Simulation summary

ordered Al₀.₂₅In₀.₇₅N [P-43m, No. 215] by PET-OMat-S (machine-learned potential) -> formation enthalpy -0.3 eV/atom
AgScSe₂ [P-3m1, No. 164], +0.75% biaxial strain in the (0001) plane by B3LYP -> calculated energy band gap 1.7 eV
bcc tantalum metal, +1.5% biaxial strain in the (001) plane, other dimensions held by r²SCAN -> phonon resistivity ρph perpendicular to c at T = 300 K 16.63 μΩ-cm, phonon-limited electrical resistivity ρc at 300 K 16.16 μΩ-cm, EPC constant λ 1.088, mean free path le of conduction electrons at 300 K 3.034 nm [experimental value: unstrained Ta (Im-3m): electron–phonon coupling constant 0.69 (tunnelling); unstrained Ta (bcc, Im-3m): resistivity 13.1 μΩ cm, resistivity 12.5 μΩ cm (293 K)]
rock-salt RbI [Fm-3m] by GGA-PBE -> calculated energy band gap 3.8 eV [experimental value: band gap 6.1 eV (rocksalt)]
β1-AlCu₃, +2.4% biaxial strain in the (001) plane by AM05 -> electronic density of states near the Fermi level (within about 0.2 eV) 0.265 states/eV per atom, ⟨vF⟩ 11.79 10⁵ m/s, ΔE vs. the undeformed cell 1.199 meV atom⁻¹, half-trace of the in-plane stress tensor (compression negative) 1.010 GPa
Ti2HfC3 [I4/mmm] by DFT-LDA -> electronic density of states near the Fermi level (within about 0.2 eV) 0.139 states/eV per atom, G_Hill 191.8 GPa, Young's modulus E in the Hill approximation 465.2 GPa, elastic modulus C11 521.1 GPa, elastic modulus C12 166.3 GPa, elastic modulus C13 118.2 GPa
TiMoC [P3m1] by PET-OMat-S (machine-learned potential) (remark: without LO-TO splitting) -> highest optical phonon frequency at Γ 683 cm⁻¹
alpha-quartz SiO2 [P3121], +1.2% biaxial strain in the (0001) plane by PET-OMAD-S (machine-learned potential) -> average volume per atom 13 Å³ per atom [experimental value: unstrained SiO2 (P3221): volume 12.58 Å³/atom (298 K, diffraction)]